DFT results

Within PBEsol, WTiAs2 (Imm2, No. 44) (+1% biaxial strain parallel to (010), zero out-of-plane strain) (remark: without LO-TO splitting) is found to have a highest zone-center phonon frequency of 327 cm-1.

Within PBEsol, LiAg (Pm-3m, No. 221) (at the lattice parameters of AgMg) (remark: without LO-TO splitting) is found to have a highest zone-center phonon frequency of 266 cm-1.

ordered Sc0.5Al0.5N (P4/mmm, No. 123) was studied in SevenNet-0 (machine-learned potential) (remark: without LO-TO splitting), where its highest zone-center phonon frequency equals 647 cm-1.

Within PBE+D4, MgI2 (R-3m) (-0.8% biaxial strain in the (0001) plane) (remark: without LO-TO splitting) is found to have a highest zone-center phonon frequency of 271 cm-1.

MoNbB4 (Pmmm, No. 47) was studied in MACE-MPA-0 (machine-learned potential) (remark: without LO-TO splitting), where its highest zone-center phonon frequency equals 758 cm-1.

MgSn3O4 (Amm2, No. 38) (biaxial ε∥ = -0.8%, (001) plane) was studied in PBE+D3(BJ) (remark: without LO-TO splitting), where its highest zone-center phonon frequency equals 575 cm-1.

Within CHGNet 0.3.0 (machine-learned potential), HfSb (Pm-3m, No. 221) (remark: without LO-TO splitting) is found to have a highest zone-center phonon frequency of 63 cm-1.

ordered Ge0.25Si0.75O2 (Pmmm, No. 47) was studied in PBE (remark: without LO-TO splitting), where its highest zone-center phonon frequency equals 890 cm-1.

A 2D slab of PtS2 was studied in LDA (remark: without LO-TO splitting), where its highest zone-center phonon frequency equals 345 cm-1.

Within SevenNet-0+D3(BJ) (machine-learned potential), tetragonal TiBaO3 (P4mm, No. 99) (+2.4% uniaxial deformation along [001]) (remark: without LO-TO splitting) is found to have a highest zone-center phonon frequency of 587 cm-1. In the lab, unstrained TiBaO3 (P4mm) shows a highest zone-centre phonon of 515 cm⁻¹ (single crystal, Raman).

Within PBE, GaAl2 (P-3m1) (-1.5% uniaxial strain along [0001]) (remark: without LO-TO splitting) is found to have a highest zone-center phonon frequency of 271 cm-1.

B2NP (R3m, No. 160) was studied in LDA (remark: without LO-TO splitting), where its highest zone-center phonon frequency equals 1014 cm-1.